{"formula": "Ga2SSe2", "sg": "Imm2", "case": "neutral Se vacancy, 45-atom cell", "xc": "r2SCAN-L", "theoretical largest eigenvalue gap in the neighborhood of the Fermi level [eV]": 1.605, "theoretical occupied-unoccupied gap [eV]": 1.605}
{"formula": "tetragonal LaVO4", "sg": "I41/amd", "case": "W substituting for V, 25% W", "xc": "TASK", "theoretical largest eigenvalue gap in the neighborhood of the Fermi level [eV]": 3.583, "theoretical occupied-unoccupied gap [eV]": 0.000, "lab value": "undoped LaVO4 (monoclinic monazite, P21/c): band gap = 3.4 eV (powder, 300 K, diffuse reflectance)"}